Calculated properties

ScAlGa2O6 in R3 was studied in LAK, where its calculated band gap equals 5.18 eV.
When bulk NbN (Fm-3m) is measured, the band gap is 0 eV (a metal, no gap). Within WC, the (10-10) face of δ′-NbN (10.1 Å film) is found to have a calculated band gap of 0.00 eV.
In experiments on bulk InTe (tetragonal TlSe-type, I4/mcm), the band gap is 0.4 eV (77 K, scanning tunnelling spectroscopy). Within HSEsol, the (010) face of InTe in C2/m, No. 12 (8.9 Å film) is found to have a calculated band gap of 1.01 eV.
The (11-20) face of BiSb in R3m, No. 160 (11.1 Å film) was studied in HSE06 (remark: doubtful: the step to a band edge, which was taken from another method's bands, may not hold here), where its calculated band gap equals 0.23 eV.